Computed values

Within r2SCAN meta-GGA, N₇P₃Sr₃ (P2/c, monoclinic) is found to have an average volume per atom of 13.5 Å^3/atom.
Within r2SCAN+U+rVV10, monoclinic chromium(III) chloride is found to have an average volume per atom of 22.3 Å^3/atom. When CrCl3 (P3212) is measured, the volume is 22.60 Å³/atom (diffraction).
Within r2SCAN meta-GGA, SrY2O4 (Cmcm) is found to have an average volume per atom of 14.9 Å^3/atom. When SrY2O4 (Pnma) is measured, the volume is 14.58 Å³/atom (diffraction).
Within r2SCAN meta-GGA, Ba₂O₂₁Se₂Ta₆ (C2/m, monoclinic) is found to have an average volume per atom of 14.5 Å^3/atom.
Au₂P₃ (C2/m, monoclinic) was studied in r2SCAN meta-GGA, where its average volume per atom equals 19.2 Å^3/atom. When Au2P3 (C2/m) is measured, the volume is 18.77 Å³/atom (diffraction).
thallium aluminum molybdate (P3̄m1, trigonal) was studied in r2SCAN meta-GGA, where its average volume per atom equals 16.5 Å^3/atom.
SrNi₂(PO₄)₂·2H₂O (C2/m, monoclinic) was studied in r2SCAN+U, where its average volume per atom equals 9.5 Å^3/atom. Measurements on it find a volume of 9.52 Å³/atom (296 K, diffraction).
AgBaLaSSe₂ (Cmcm, orthorhombic) was studied in r2SCAN+rVV10, where its average volume per atom equals 27.4 Å^3/atom.
Within r2SCAN+rVV10, barium hexaselenohypodiphosphate (P2₁/c, monoclinic) is found to have an average volume per atom of 28.6 Å^3/atom. Experimentally, it has a volume of 28.68 Å³/atom (diffraction).
Within r2SCAN meta-GGA, AgBiW2O8 (C2/m) is found to have an average volume per atom of 13.4 Å^3/atom.
Ca₃SnTe₄ (P4/mmm, tetragonal) was studied in r2SCAN+rVV10, where its average volume per atom equals 32.0 Å^3/atom.
Within r2SCAN meta-GGA, Ba₃O₉Sc₄ (R3̄, rhombohedral) is found to have an average volume per atom of 14.4 Å^3/atom.
Within r2SCAN+U, CaFeO₆Te (P312, trigonal) is found to have an average volume per atom of 12.7 Å^3/atom.
Within r2SCAN meta-GGA, RbY(SeO3)Cl2 (P-1) is found to have an average volume per atom of 24.2 Å^3/atom.
Within r2SCAN+rVV10, Ba4O3 (P-43m) is found to have an average volume per atom of 31.3 Å^3/atom.
Within r2SCAN meta-GGA, Gd₇O₁₂Y (I2₁2₁2₁, orthorhombic) is found to have an average volume per atom of 15.7 Å^3/atom.